Calculated properties

GeNa4O3 in Cc; PBE0@PBE; calculated band gap 3.5 eV
FeTa2O6 (iron(II) tantalate) in P4_2/mnm, (100) surface plane, slab thickness = 7.2 Å; HSE06; calculated band gap 2.1 eV
TiCrAlC in P-3m1, (10-10) surface, 12.8 Å film; GGA-PBE (remark: doubtful); calculated band gap 0.0 eV
AsIn2P in Cm; LDA; calculated band gap 0.0 eV
B2NP in R3m, (11-20) surface plane, slab thickness = 4.4 Å; revPBE; calculated band gap 0.0 eV
O5Sn2Zn in Cmcm; GGA-PBE; calculated band gap 0.9 eV
Hf2In2O7 in C2/m; HSE06@PBE; calculated band gap 4.2 eV
GaInSe2 in P4/nbm; AM05; calculated band gap 0.0 eV
hexagonal diamond silicon, (11-20) surface plane, 5.7 Å thick hydrogen-passivated film; PW91; calculated band gap 2.3 eV [experimental value: bulk Si (4-layer polytype, P63/mmc): band gap 1.2 eV (optical transmission)]
MnP-type nickel monosilicide in Pnma, (100) surface plane, slab thickness = 10.4 Å; r²SCAN; calculated band gap 0.0 eV [experimental value: bulk NiSi (Pnma): band gap 0 eV (metallic, no gap)]
rock-salt zinc oxide in Fm-3m; HSE06; calculated band gap 2.5 eV [experimental value: ZnO (phase not stated): band gap 3.2 eV (probably optical gap)]
Mg2Cd3SeTe4 in Cm; GGA-PBE; calculated band gap 1.1 eV
zinc-blende cadmium selenide in F-43m, (110) surface plane, slab thickness = 4.3 Å; HSE06@PBE; calculated band gap 2.7 eV [experimental value: bulk CdSe (zincblende, F-43m): band gap 1.7 eV (300 K)]
B2 cesium hydride, (110) surface plane, slab thickness = 8.2 Å; HSEsol; calculated band gap 2.7 eV [experimental value: CsH (Fm-3m): band gap 4.4 eV (at zero pressure)]
Al2CS in R3m, (11-20) surface plane, slab thickness = 6.9 Å; GGA-PBEsol; calculated band gap 1.1 eV
GaPSe4 in I-4, (100) surface, 12.0 Å film; HSE06@PBE; calculated band gap 2.2 eV